Computed values

Calculations on orthorhombic La<sub>4</sub>Au<sub>3</sub>Pb (Pmm2) with PBEsol (remark: without LO-TO splitting) yield a highest phonon wavenumber at q = 0 (without LO–TO splitting) of 137 cm⁻¹. With MACE-MPA-0 (machine-learned potential), we obtain for ScMg3AlO6 (R3m) (remark: without LO-TO splitting) a highest phonon wavenumber at q = 0 (without LO–TO splitting) of 680 cm⁻¹. Calculations on trigonal NaAg<sub>2</sub>LaP<sub>2</sub> (P-3m1) with PET-OMAD-S (machine-learned potential) (remark: without LO-TO splitting) yield a highest phonon wavenumber at q = 0 (without LO–TO splitting) of 262 cm⁻¹. Calculations on trigonal zirconium ditelluride (P-3m1) with r²SCAN (remark: without LO-TO splitting) yield a highest phonon wavenumber at q = 0 (without LO–TO splitting) of 211 cm⁻¹. In the lab, unstrained SiSe2 (bulk chain structure of edge-sharing tetrahedra, Ibam) shows a highest zone-centre phonon of 515 cm⁻¹ (Raman). Calculations on orthorhombic silicon diselenide (-3% biaxial strain in the (001) plane) with MACE-MPA-0+D3(BJ) (machine-learned potential) (remark: without LO-TO splitting) yield a highest phonon wavenumber at q = 0 (without LO–TO splitting) of 445 cm⁻¹. With PBEsol, we obtain for Ti5Ir (Cmmm) (remark: without LO-TO splitting) a highest phonon wavenumber at q = 0 (without LO–TO splitting) of 269 cm⁻¹. Calculations on monoclinic Co<sub>2</sub>Pd<sub>3</sub>Ni (C2/m) with EAM (force field) (remark: without LO-TO splitting) yield a highest phonon wavenumber at q = 0 (without LO–TO splitting) of 257 cm⁻¹. Calculations on triclinic KB<sub>3</sub>S<sub>5</sub> (P1) with PET-OMat-S (machine-learned potential) (remark: without LO-TO splitting) yield a highest phonon wavenumber at q = 0 (without LO–TO splitting) of 945 cm⁻¹. Calculations on tetragonal MoRhNi<sub>2</sub> (P4/mmm) with PBEsol (remark: without LO-TO splitting) yield a highest phonon wavenumber at q = 0 (without LO–TO splitting) of 237 cm⁻¹. Calculations on trigonal PbMg<sub>5</sub>S<sub>6</sub> (P3m1) with PET-OMat-S (machine-learned potential) (remark: without LO-TO splitting) yield a highest phonon wavenumber at q = 0 (without LO–TO splitting) of 380 cm⁻¹. Calculations on tetragonal Al<sub>5</sub>N<sub>2</sub>P<sub>2</sub>As (I-4m2) with PET-OMat-S (machine-learned potential) (remark: without LO-TO splitting) yield a highest phonon wavenumber at q = 0 (without LO–TO splitting) of 548 cm⁻¹. With PET-OMat-S (machine-learned potential), we obtain for In4P2AsSb (P3m1) (remark: without LO-TO splitting) a highest phonon wavenumber at q = 0 (without LO–TO splitting) of 293 cm⁻¹. With r²SCAN, we obtain for tetragonal HfVCoSi<sub>2</sub> (I-4m2) (remark: doubtful: it relaxed to a cell whose proportions differ from the given one's by over 8%; without LO-TO splitting) a highest phonon wavenumber at q = 0 (without LO–TO splitting) of 540 cm⁻¹. Calculations on rhombohedral InAlS<sub>3</sub> (R3c) with MACE-MPA-0 (machine-learned potential) (remark: without LO-TO splitting) yield a highest phonon wavenumber at q = 0 (without LO–TO splitting) of 329 cm⁻¹. With PET-OMat-S (machine-learned potential), we obtain for trigonal BiCo<sub>2</sub>F<sub>9</sub> (P321) (remark: without LO-TO splitting) a highest phonon wavenumber at q = 0 (without LO–TO splitting) of 573 cm⁻¹. Calculations on tetragonal Co<sub>2</sub>AlCu (P4mm) with LDA (remark: without LO-TO splitting) yield a highest phonon wavenumber at q = 0 (without LO–TO splitting) of 341 cm⁻¹. With PBEsol, we obtain for Ti4VIn3 (I4/mmm) (remark: without LO-TO splitting) a highest phonon wavenumber at q = 0 (without LO–TO splitting) of 276 cm⁻¹. With vdW-DF2, we obtain for hexagonal germanium carbide (P6<sub>3</sub>/mmc) (-1.2% uniaxial strain along [0001]) (remark: without LO-TO splitting) a highest phonon wavenumber at q = 0 (without LO–TO splitting) of 778 cm⁻¹. Calculations on trigonal TiCo<sub>2</sub>Si<sub>6</sub> (P-3m1) with PET-OMat-S (machine-learned potential) (remark: without LO-TO splitting) yield a highest phonon wavenumber at q = 0 (without LO–TO splitting) of 396 cm⁻¹. With SevenNet-l3i5+D3(BJ) (machine-learned potential), we obtain for monoclinic C<sub>12</sub>Cl<sub>8</sub>N<sub>4</sub>O<sub>2</sub> (C2/m) (remark: without LO-TO splitting) a highest phonon wavenumber at q = 0 (without LO–TO splitting) of 1665 cm⁻¹. With PBEsol, we obtain for monoclinic aluminium niobate (P2/c) (remark: without LO-TO splitting) a highest phonon wavenumber at q = 0 (without LO–TO splitting) of 831 cm⁻¹. Calculations on tetragonal Pt<sub>5</sub>NiAu<sub>4</sub> (P4/mmm) with EAM (force field) (remark: doubtful: it relaxed to a cell whose proportions differ from the given one's by over 8%; without LO-TO splitting) yield a highest phonon wavenumber at q = 0 (without LO–TO splitting) of 219 cm⁻¹. With HSE06, we obtain for orthorhombic WNi (Pmma) (remark: without LO-TO splitting) a highest phonon wavenumber at q = 0 (without LO–TO splitting) of 249 cm⁻¹. With MACE-MPA-0 (machine-learned potential), we obtain for monoclinic ordered MgGeAs<sub>1.5</sub>P<sub>0.5</sub> (C2) (remark: without LO-TO splitting) a highest phonon wavenumber at q = 0 (without LO–TO splitting) of 342 cm⁻¹. With PBEsol, we obtain for cubic LaPd<sub>2</sub>Sb (Fm-3m) (remark: without LO-TO splitting) a highest phonon wavenumber at q = 0 (without LO–TO splitting) of 139 cm⁻¹. With PBEsol, we obtain for tetragonal AgIn<sub>3</sub>As<sub>2</sub>Te<sub>2</sub> (P-4m2) (remark: without LO-TO splitting) a highest phonon wavenumber at q = 0 (without LO–TO splitting) of 209 cm⁻¹. With PET-MAD-S 1.6 (machine-learned potential), we obtain for Pd2CuSn4 (R-3m) (remark: without LO-TO splitting) a highest phonon wavenumber at q = 0 (without LO–TO splitting) of 202 cm⁻¹. Calculations on rhombohedral Pt<sub>2</sub>Ag<sub>3</sub> (R-3m) with EAM (force field) (remark: without LO-TO splitting) yield a highest phonon wavenumber at q = 0 (without LO–TO splitting) of 179 cm⁻¹. Calculations on Mn2P (I4/mcm) with MACE-MPA-0 (machine-learned potential) (remark: without LO-TO splitting) yield a highest phonon wavenumber at q = 0 (without LO–TO splitting) of 305 cm⁻¹. Calculations on orthorhombic ordered LaSb<sub>0.8</sub>As<sub>0.2</sub> (Immm) with SevenNet-0 (machine-learned potential) (remark: without LO-TO splitting) yield a highest phonon wavenumber at q = 0 (without LO–TO splitting) of 128 cm⁻¹. Calculations on monoclinic LuCoF<sub>5</sub> (C2/c) with PET-OMat-S (machine-learned potential) (remark: without LO-TO splitting) yield a highest phonon wavenumber at q = 0 (without LO–TO splitting) of 543 cm⁻¹. With rVV10, we obtain for C22H32Se4 (P-1) (remark: without LO-TO splitting) a highest phonon wavenumber at q = 0 (without LO–TO splitting) of 3030 cm⁻¹.